Simulation summary

## cadmium gallate spinel, +1% (001) biaxial strain
RPBE results
calculated energy gap: 1.89 eV
measured: unstrained CdGa2O4 (Fd-3m): band gap = 3.5 eV (powder, diffuse reflectance)

## molybdenum phosphide in No. 187, -0.8% (0001) biaxial strain
WC results
calculated energy gap: 0.00 eV
measured: unstrained MoP (P-6m2): band gap = 0 eV (a metal, no gap)